TiIr2PtSi4 in Pm, -3% uniaxial strain along [010]
functional: DFT (PBEsol)
DOS within ~0.2 eV of EF: 0.483 states/eV per atom
strain energy: 3.343 meV per atom
uniaxial tensile stress (negative in compression): -2.251 GPa

CoPd in R-3m
functional: DFT (PBEsol)
DOS within ~0.2 eV of EF: 1.153 states/eV per atom
mean carrier speed at the Fermi energy: 3.394 10⁵ m/s
spin polarization near EF: -74.58 %
largest on-site spin moment: 1.939 Bohr magnetons
experimental value: CoPd (alloy, Fm-3m): ordered moment 2 μB (for Co, neutron diffuse scattering)

Sr3Zr3In2N2 in P-4m2, +2.4% (001) biaxial strain, out-of-plane dimension fixed
functional: DFT (PBEsol)
DOS within ~0.2 eV of EF: 0.654 states/eV per atom
strain energy: 13.44 meV per atom
direction-averaged in-plane stress σip (positive for tension): 3.848 GPa

Y2TiAlO6 in P4/mmm
functional: RPBE
DOS within ~0.2 eV of EF: 0.315 states/eV per atom